First-principles data

- ordered Mg0.4Zn0.6S in #160, ε_biax = -3% in the (0001) plane: DFT (PBEsol) lattice constant c 48.61 angstrom, ρ_calc 3.414 g/cm³, nearest-neighbor distance averaged over all atoms 2.328 angstrom, shortest Mg–neighbor distance in the first coordination shell 2.373 angstrom, longest Mg bond length in the first coordination shell 2.442 angstrom, relative change in the (0001) interplanar spacing 2.160 %
- ordered Ti2Ge0.5Si0.5 in #187, at a pressure of 6 GPa: DFT (PBE) a-axis lattice constant 4.416 angstrom, lattice constant c 5.276 angstrom, ρ_calc 5.446 g/cm³, nearest-neighbor distance averaged over all atoms 2.568 angstrom, average first-shell bond length around the Ti site 2.787 angstrom
- ordered AlP0.25As0.5Sb0.25 in #38, in the unit cell of Ga4PAs2Sb: HSE06 hybrid DFT calculated minimum direct band gap 1.434 eV
- hcp zinc metal, +1% uniaxial deformation along [0001]: DFT (PBE) (remark: without LO-TO splitting) maximum zone-center phonon frequency (no LO-TO splitting) 126 cm⁻¹ [measured: unstrained Zn (hcp, P63/mmc): highest zone-centre phonon 4.57 THz (80 K, Γ3+ mode)]
- cubic LaAlO3 in Pm-3m: DFT-LDA (remark: doubtful: it includes the strain energy of another functional's geometry) formation enthalpy -3.66 eV per atom [measured: La2Al2O6 (R-3c): formation enthalpy -3588 kJ/mol (298 K)]
- Al4NP3 in R3m: r2SCAN meta-GGA formation enthalpy -0.70 eV per atom
- Zn6SeS2Te3 in #157: r2SCAN meta-GGA calculated VBM–CBM gap 0.86 eV
- ordered Ge0.5Si0.5O2 in #82, -3% equibiaxial strain in (001), other strain components zero: CHGNet 0.3.0 (machine-learned potential) E_strained − E_unstrained 4.349 meV/atom, average in-plane stress (σ_xx + σ_yy)/2 (tensile > 0) -1.566 GPa
- Sc2InN3 in #164: HSEsol calculated minimum direct band gap 3.293 eV
- ScBP2 in #12: DFT (PBEsol) formation enthalpy -0.68 eV per atom
- InPbSi in #194, at a pressure of 1.5 GPa: DFT-LDA volume per atom 22.5 Å3/atom
- B1 lanthanum monoarsenide, [111] axis strained by +1%, remaining dimensions unchanged: revPBE+D3(BJ) (remark: doubtful) electronic DOS in a window of about ±0.2 eV centered on the Fermi energy 0.112 states/eV per atom
- calcite-type GaBO3 in R-3c, -1.5% biaxial strain in the (0001) plane: DFT (PBE) a-axis lattice constant 4.563 angstrom, lattice constant c 14.60 angstrom, ρ_calc 4.866 g/cm³, nearest-neighbor distance averaged over all atoms 1.505 angstrom, shortest B–neighbor distance in the first coordination shell 1.380 angstrom, longest B bond length in the first coordination shell 1.380 angstrom [measured: unstrained GaBO3 (R-3c): a = 4.571, c = 14.192 Å (single crystal, 293 K, single-crystal X-ray diffraction)]
- ordered Ge0.75Si0.25 in #187, +3% uniaxial deformation along [0001]: Tersoff (force field) volume per atom 22.4 Å3/atom
- AuCuSn2 in #156: SevenNet-l3i5 (machine-learned potential) formation enthalpy -0.11 eV per atom
- ordered Hf0.5Ti0.5Ge0.5Si1.5 in #5: DFT (PBE) formation enthalpy -0.47 eV per atom